Calculated properties

SnF2 (stannous fluoride) (P41212), (110) biaxial strain, ε = +2%; DFT-PBE; V/N: 20.8 A^3/atom; vs expt.: unstrained SnF2 (P212121): volume = 18.11 Å³/atom (diffraction)
L12 Ni3Pt (Pm-3m); AM05; V/N: 11.6 A^3/atom
MgP2Mo2O10 (P1); PET-OMat-S (machine-learned potential); V/N: 12.9 A^3/atom
AlO4ScZn (R3m), (0001) biaxial strain, ε = -3%; MACE-MPA-0 (machine-learned potential); V/N: 10.8 A^3/atom
SnMoS4 (Cm), +1.6% uniaxial strain along [010]; DFT (LDA); V/N: 19.1 A^3/atom
N8Nb4Ta3V (Cm); SevenNet-l3i5 (machine-learned potential); V/N: 10.8 A^3/atom
Mn2NiPt (P4/mmm); RPBE (remark: not the ground state; doubtful: it relaxed to a cell whose proportions differ from the given one's by over 8%); V/N: 14.4 A^3/atom
CuLiS8Zr4 (F-43m); DFT-PBEsol; V/N: 19.9 A^3/atom
body-centered cubic titanium; DFT-PBEsol; V/N: 16.5 A^3/atom; vs expt.: volume = 17.68 Å³/atom (298 K, diffraction)
As2In3Sb (Cm), Cm ordered phase, 44% dissimilar pairs; PET-OMAD-S (machine-learned potential); V/N: 30.3 A^3/atom
As2Ga2InSb (Imm2); DFT-PBEsol; V/N: 26.3 A^3/atom
C2NbTa (P-3m1); PET-OMat-S (machine-learned potential); V/N: 11.3 A^3/atom
GaN2Sc (P3m1); MACE-MPA-0 (machine-learned potential); V/N: 10.6 A^3/atom
GaAlSb2 (R3m), -0.75% uniaxial strain along [0001]; SevenNet-l3i5 (machine-learned potential); V/N: 29.8 A^3/atom
hexagonal close-packed osmium, at p = 5 GPa; DFT-PBEsol; V/N: 13.8 A^3/atom; vs expt.: Os (P63/mmc) at ambient pressure: volume = 13.99 Å³/atom (diffraction)
fluorite-type Ga2Pt (Fm-3m); MACE-MPA-0 (machine-learned potential); V/N: 18.1 A^3/atom; vs expt.: volume = 17.21 Å³/atom (diffraction)
AlGa2InSb4 (Pm); DFT-PBEsol; V/N: 30.2 A^3/atom
GeS4Sb2 (R3m); rev-vdW-DF2; V/N: 23.2 A^3/atom
Ag2Hg (P6/mmm); DFT-PBE; V/N: 19.6 A^3/atom
zinc blende copper(I) bromide; DFT-PBEsol; V/N: 21.8 A^3/atom; vs expt.: volume = 23.09 Å³/atom (diffraction)
TaRuS4 (P21/c); DFT-PBE; V/N: 17.0 A^3/atom
AuHf2 (I4/mmm); DFT (LDA); V/N: 19.1 A^3/atom; vs expt.: volume = 20.19 Å³/atom (diffraction)
zinc blende cadmium selenide (F-43m), at p = 6 GPa; PET-OMAD-S (machine-learned potential); V/N: 25.6 A^3/atom; vs expt.: CdSe (P63mc) at ambient pressure: volume = 28.05 Å³/atom (diffraction)
ilmenite-type manganese metagermanate; DFT-PBE; V/N: 10.8 A^3/atom; vs expt.: MnGeO3 (Pbca): volume = 12.07 Å³/atom (diffraction)
BeP2SSc2 (P-6m2), at p = 1.5 GPa; DFT-PBE; V/N: 20.9 A^3/atom
Ge3PdPt3Si (Pm), (010) biaxial strain, ε = -0.8%; DFT-PBE; V/N: 16.5 A^3/atom
tetragonal barium titanate, (100) biaxial strain, ε = -3%; DFT-PBEsol; V/N: 12.3 A^3/atom; vs expt.: unstrained BaTiO3 (P4mm): volume = 12.85 Å³/atom (diffraction)
SrRuO3 (Cmcm); vdW-DF-C09; V/N: 12.0 A^3/atom; vs expt.: SrRuO3 (Pnma): volume = 12.08 Å³/atom (diffraction)
Cu2Ru4Ta3Ti3 (P-3m1), (0001) biaxial strain, ε = +1.2%; DFT-PBE; V/N: 15.4 A^3/atom
GeSi2Sn (Pmm2); PW91; V/N: 24.7 A^3/atom
tetragonal K2SnBr6 (P4/mnc), +2% uniaxial strain along [100]; MACE-MPA-0 (machine-learned potential); V/N: 36.6 A^3/atom
GeSi3 (C2), -1.5% biaxial strain in the (001) plane; DFT-PBE; V/N: 22.0 A^3/atom